First-principles data

HSE06 run on N-phase sodium niobium oxide finished: calculated E_g = 4.3 eV [measured: NaNbO3 (Pbcm): band gap 3.78 eV (295 K, spectroscopic ellipsometry)]
HSE06 run on Ag9Au7S8 in R-3m finished: calculated E_g = 1.8 eV